First-principles data

crystal, symmetry, system, experiment, functional, remark, result
NbTiSr2O6, No. 123, -, -, DFT-PBE, -, unit cell dimension a 4.005 Å; c 8.016 Å; ρ 5.322 g/cc; average distance from each atom to its closest neighbor 2.148 Å
thortveitite-type magnesium pyroarsenate, -, -3% (010) biaxial strain, "Mg2As2O7 (C2/m): a = 6.567, b = 8.524, c = 4.739 Å (X-ray diffraction, on the paper's own axes); unstrained Mg2As2O7 (thortveitite type, C2/m): density 3.982 g/cm³ (directly measured density)", DFT-PBE, -, unit cell dimension a 6.448 Å; lattice parameter b 8.933 Å; c 4.685 Å; ρ 3.930 g/cc; average distance from each atom to its closest neighbor 1.764 Å; shortest O nearest-neighbour distance 1.691 Å
HfSiC2, No. 186, -, -, DFT-PBEsol, -, unit cell dimension a 3.342 Å; c 10.73 Å; ρ 7.379 g/cc; average distance from each atom to its closest neighbor 1.945 Å; shortest Hf nearest-neighbour distance 2.075 Å; d_max from Hf to its first coordination shell 2.226 Å
AlFeBi2O6, No. 146, -, -, DFT-PBEsol, not the ground state, unit cell dimension a 5.486 Å; c 13.59 Å; ρ 8.393 g/cc; average distance from each atom to its closest neighbor 2.001 Å; shortest Bi nearest-neighbour distance 2.300 Å; d_max from Bi to its first coordination shell 2.461 Å
CoNiO4, -, "sheet, +1% uniaxial strain along a shortest lattice vector", -, DFT-PBEsol, -, unit cell dimension a 2.816 Å; lattice parameter b 4.814 Å; average distance from each atom to its closest neighbor 1.855 Å; distance between the outermost atomic planes 1.848 Å; shortest Ni nearest-neighbour distance 1.859 Å; d_max from Ni to its first coordination shell 1.865 Å
NbRuO4, No. 65, -, -, DFT-PBE, -, unit cell dimension a 6.695 Å; lattice parameter b 6.733 Å; c 3.045 Å; ρ 6.241 g/cc; average distance from each atom to its closest neighbor 2.013 Å; shortest O nearest-neighbour distance 2.006 Å
fluorite-type cobalt disilicide, -, -1.5% (111) biaxial strain, "unstrained CoSi2 (CaF2 type, Fm-3m): a = 5.37 Å; unstrained CoSi2 (cubic, Fm-3m): density 5 g/cm³", DFT-PBEsol, -, unit cell dimension a 5.282 Å; ρ 5.192 g/cc; average distance from each atom to its closest neighbor 2.281 Å; shortest Co nearest-neighbour distance 2.281 Å; d_max from Co to its first coordination shell 2.305 Å; out-of-plane strain normal to (111) 1.231 %
CoCaF4, No. 15, -, -, PBE+U, -, unit cell dimension a 11.69 Å; lattice parameter b 5.400 Å; c 5.416 Å; conventional-cell β 114.9 deg
TaBiSe4, No. 187, -1.5% (0001) biaxial strain, -, PBE+D3(BJ), -, unit cell dimension a 3.502 Å; c 13.32 Å; ρ 8.283 g/cc; average distance from each atom to its closest neighbor 2.745 Å; shortest Se nearest-neighbour distance 2.614 Å; d_max from Se to its first coordination shell 2.876 Å
Ga3AlO6, R3, -3% biaxial strain in the (0001) plane, -, DFT-PBE, -, unit cell dimension a 4.851 Å; c 13.78 Å; ρ 5.892 g/cc; average distance from each atom to its closest neighbor 1.896 Å; shortest Ga nearest-neighbour distance 1.915 Å; d_max from Ga to its first coordination shell 2.102 Å
In2SSe2, No. 164, -2% (0001) biaxial strain, -, r2SCAN+D3(BJ), -, unit cell dimension a 3.827 Å; c 9.543 Å; ρ 5.758 g/cc; average distance from each atom to its closest neighbor 2.654 Å; shortest In nearest-neighbour distance 2.609 Å; d_max from In to its first coordination shell 2.832 Å
PHF2, No. 19, -2% (001) biaxial strain, -, r2SCAN+D3(BJ), -, unit cell dimension a 4.182 Å; lattice parameter b 5.975 Å; c 7.547 Å; ρ 2.465 g/cc; average distance from each atom to its closest neighbor 1.506 Å; shortest F nearest-neighbour distance 1.598 Å
InGaPAs, Pm, -, -, DFT-PBE, -, unit cell dimension a 5.880 Å; lattice parameter b 4.128 Å; c 12.37 Å; ρ 4.820 g/cc; average distance from each atom to its closest neighbor 2.479 Å; conventional-cell β 90.01 deg
H4NF, No. 186, -1% (0001) biaxial strain, "unstrained H4NF (solid, P63mc): density 1.009 g/cm³ (298 K); unstrained H4NF (wurtzite, P63mc): a = 4.439, c = 7.163 Å (X-ray diffraction)", DFT (LDA), -, unit cell dimension a 4.298 Å; c 7.132 Å; ρ 1.078 g/cc; average distance from each atom to its closest neighbor 1.146 Å; shortest H nearest-neighbour distance 1.058 Å; d_max from H to its first coordination shell 1.059 Å
Li3Ni3TiO8, C2/c, -, -, PBE+U, -, unit cell dimension a 10.35 Å; lattice parameter b 5.740 Å; c 10.22 Å; conventional-cell β 111.3 deg
Hf2Te3Se, -, two-dimensional (2D) nanosheet, -, DFT-PBE, -, unit cell dimension a 3.924 Å; lattice parameter b 6.791 Å; average distance from each atom to its closest neighbor 2.789 Å; distance between the outermost atomic planes 3.608 Å
WHf4C5, No. 166, +1% (0001) biaxial strain, -, DFT-PBEsol, -, unit cell dimension a 3.245 Å; c 39.18 Å; ρ 13.35 g/cc; average distance from each atom to its closest neighbor 2.271 Å; shortest Hf nearest-neighbour distance 2.292 Å; d_max from Hf to its first coordination shell 2.311 Å
tetragonal perovskite PTO, -, uniaxial strain ∥ [001]: -2.25%, "unstrained PbTiO3 (P4mm): density 7.94 g/cm³; unstrained PbTiO3 (tetragonal perovskite, P4mm): a = 3.9, c = 4.142 Å (298 K, X-ray powder diffraction)", DFT-PBE, -, unit cell dimension a 3.858 Å; c 4.653 Å; ρ 7.265 g/cc; average distance from each atom to its closest neighbor 1.995 Å; shortest Ti nearest-neighbour distance 1.749 Å; d_max from Ti to its first coordination shell 1.749 Å
NbTaO5, No. 31, uniaxial strain ∥ [010]: +1%, -, DFT (LDA), -, unit cell dimension a 3.807 Å; lattice parameter b 3.906 Å; c 12.87 Å; ρ 6.141 g/cc; average distance from each atom to its closest neighbor 1.878 Å; shortest Nb nearest-neighbour distance 1.801 Å
gallium antimonide, -, -, "a = 6.096 Å (zincblende, 298 K), density 5.613 g/cm³ (300 K)", DFT-PBE, -, unit cell dimension a 6.215 Å; ρ 5.299 g/cc; average distance from each atom to its closest neighbor 2.691 Å
SnSi5C6, C2, at 10 GPa, -, DFT-r2SCAN, -, unit cell dimension a 9.827 Å; lattice parameter b 4.407 Å; c 6.223 Å; ρ 4.299 g/cc; average distance from each atom to its closest neighbor 1.877 Å; shortest Sn nearest-neighbour distance 2.084 Å
MoTa, No. 166, -, -, DFT-r2SCAN, -, unit cell dimension a 9.164 Å; c 5.516 Å; ρ 13.75 g/cc; average distance from each atom to its closest neighbor 2.758 Å; shortest Ta nearest-neighbour distance 2.758 Å; d_max from Ta to its first coordination shell 2.801 Å
CdCoBr4, -, sheet, -, DFT-PBE, -, unit cell dimension a 3.902 Å; lattice parameter b 6.860 Å; average distance from each atom to its closest neighbor 2.651 Å; distance between the outermost atomic planes 3.032 Å; shortest Cd nearest-neighbour distance 2.790 Å; d_max from Cd to its first coordination shell 2.802 Å
aluminum nitride, -, -1.5% (0001) biaxial strain, "unstrained AlN (point group 6mm, P63mc): density 3.26 g/cm³; unstrained AlN (wurtzite, P63mc): a = 3.112 Å (300 K)", DFT-PBE, -, unit cell dimension a 3.082 Å; c 5.056 Å; ρ 3.273 g/cc; average distance from each atom to its closest neighbor 1.884 Å; shortest Al nearest-neighbour distance 1.884 Å; d_max from Al to its first coordination shell 1.909 Å